* tetragonal SrMg₂Rh₂ in I4/mmm, neutral Hᵢ, 25 atoms per supercell: DFT-LDA near-Fermi-level density of states (DOS, window half-width ≈ 0.4 eV) 0.435 states/eV per atom
* pyrite-type PdN2 in Pa-3, Br substituting for N, 1 in 32: DFT-LDA (remark: doubtful: it includes the strain energy of another functional's geometry) substitution energy 3.49 eV
* tetragonal LiYB₄H₁₆ in P4̄2m, neutral V_H (site 1 of 3), 44-atom cell, μi = μi(pure element): r2SCAN+rVV10 (remark: doubtful: it includes the strain energy of another functional's geometry) defect formation energy 1.84 eV
* tetragonal Ta₃W₄ in I4/mmm: HSE06 hybrid DFT near-Fermi-level density of states (DOS, window half-width ≈ 0.4 eV) 0.506 states/eV per atom
* Ta3As in I-4, (100) surface, 12.9 Å film: r2SCAN meta-GGA near-Fermi-level density of states (DOS, window half-width ≈ 0.2 eV) 0.644 states/eV per atom
* PdN₂O₆, neutral V_N in a sheet, 36 atoms per supercell: r2SCAN meta-GGA (remark: doubtful) IP 7.35 eV
* cubic YAgPd₆O₈ in Pm3̄, neutral V_O, 32-atom cell, μi = μi(pure element): r2SCAN+rVV10 defect formation energy 3.05 eV
* MgCu5 in P6/mmm, Mn substituting for Mg, 1 in 6: GGA-PBEsol substitution energy 1.59 eV
* monoclinic Hf₂CoSn in P2₁/m: PET-OMat-S (machine-learned potential) ΔEf -0.38 eV/atom
* tetragonal In₃NSb₂ in I4̄m2: OFR2 (remark: doubtful: it includes the strain energy of another functional's geometry) ΔEf 0.10 eV/atom
* SrCuAs, (11-20) film, about 8 Å thick (on the ordered crystal's own axes), with Bi for the outermost As: GGA-PBEsol near-Fermi-level density of states (DOS, window half-width ≈ 0.2 eV) 0.346 states/eV per atom
* Sc3HfCu2 in P4mm, (110) surface, 4.5 Å film: r2SCAN meta-GGA near-Fermi-level density of states (DOS, window half-width ≈ 0.2 eV) 0.815 states/eV per atom, degree of spin polarisation around EF 17.45 %, max. atomic spin moment ms 0.136 μB
* rhombohedral NaLaTl₂I₆ in R3: HISS calculated widest band gap in the vicinity of the Fermi level 4.369 eV, calculated HOMO-LUMO energy gap ΔEHL 4.369 eV
* monoclinic ScBi₂S₄Br in C2/m, I_Br, 1/6 substitution: HSE06 hybrid DFT length of lattice vector a 12.71 Å, unit cell dimension b 3.834 Å, cell parameter along the c axis 9.710 Å, average of the 14 shortest interatomic distances from the doping site 3.760 Å, change in average atomic volume 1.077 %
* monoclinic K₂PbHfSe₄ in P2/m: DD-RSH-CAM calculated widest band gap in the vicinity of the Fermi level 1.459 eV, calculated HOMO-LUMO energy gap ΔEHL 1.459 eV
* (101̄0)-oriented trigonal IrPd₂Te₆ surface in P3̄1m, 18.5 Å thick layer: r2SCAN meta-GGA E_vac − EF 4.79 eV
* orthorhombic BaCaSnP₂ in Cmc2₁: GGA-PBEsol (remark: doubtful) electron effective mass 0.30 m_e
* (100)-oriented tetragonal CdHg₄Se₂Te₃ surface in I4̄m2, 4.5 Å thick layer: HSE06 hybrid DFT (remark: doubtful: it includes the strain energy of another functional's geometry) surface energy γ 0.11 J m-2
* ZrTaW2C4 in P21/m: GGA-PBEsol lowest optical-branch frequency at the BZ center (negative for an imaginary mode) 73.20 1/cm
* Ba2Cu3NiP8 in P-4m2: r2SCAN meta-GGA near-Fermi-level density of states (DOS, window half-width ≈ 0.4 eV) 0.175 states/eV per atom, ΔE_mix vs. I4/mmm BaNi₂P₄ and I4/mmm BaCu₂P₄ -18.84 meV atom⁻¹
* tetragonal La₂Ir₄AsP₃ in P4̄m2, Si_As, 1/4 substitution: vdW-DF3-opt1 (remark: doubtful: it includes the strain energy of another functional's geometry) substitution energy -0.85 eV
* Ni2HfGe2 in P4/nmm, (100) surface, 5.6 Å film: DFT-LDA E_vac − EF 4.59 eV
* tetragonal Y₅Ag in P4/mmm, Zr_Y (site 1 of 3), 1/20 substitution: PET-OMAD-S (machine-learned potential) substitution energy 0.32 eV
* monoclinic HfZrNb₂S₈ in C2/m, P_S (site 1 of 4), 1/16 substitution: r2SCAN+D3(BJ) near-Fermi-level density of states (DOS, window half-width ≈ 0.4 eV) 0.341 states/eV per atom
* triclinic In₃Ga₃P₄As₂ in P1, Ge_As (site 1 of 2), 1/6 substitution: BEEF-vdW (remark: doubtful: it includes the strain energy of another functional's geometry) substitution energy 1.28 eV
* tetragonal MgLa₄Cu in P4/mmm: HSE06 hybrid DFT near-Fermi-level density of states (DOS, window half-width ≈ 0.2 eV) 1.047 states/eV per atom
* cubic HfZrCr₄ in F4̄3m, Mo_Cr, 1/16 substitution: GGA-PBEsol substitution energy -0.01 eV
* (110)-oriented tetragonal Sr₄CaO₅ surface in I4/m, 11.3 Å thick layer: HSE06 hybrid DFT calculated lowest direct bandgap 3.320 eV
* tetragonal Fe₄PtNi₃ in P4/mmm, Zn_Ni (site 1 of 3), 1/12 substitution: SevenNet-l3i5 (machine-learned potential) substitution energy -0.18 eV
* orthorhombic Ca₂Zn₃Ga₄Si in C222, Sn_Ga (site 3 of 3), 1/12 substitution: GGA-PBEsol substitution energy 0.55 eV
* orthorhombic CdP₂, B_P (site 2 of 2), 1/16 substitution: GGA-PBEsol substitution energy 1.89 eV
* tetragonal PbO, Ru_Pb, 1/16 substitution: HSE06 hybrid DFT (remark: doubtful) calculated widest band gap in the vicinity of the Fermi level 0.910 eV [expt.: undoped PbO (tetragonal alpha-PbO, P4/nmm): band gap = 1.9 eV (optical measurement)]